formula  symmetry  system  theory  volume [Å³ per atom]  experiment
HgAlO2  R-3m  -  PBEsol  12  -
Ni2AgCu3  Pm  -  EAM (force field)  13  -
Cu2In2O5  P63/mmc  -  MACE-MPA-0 (machine-learned potential)  13  Cu2In2O5 (Pna21): volume 11.85 Å³/atom (diffraction)
MgZnGeO4  Imma  -2% [100] uniaxial strain  MACE-MPA-0 (machine-learned potential)  11  -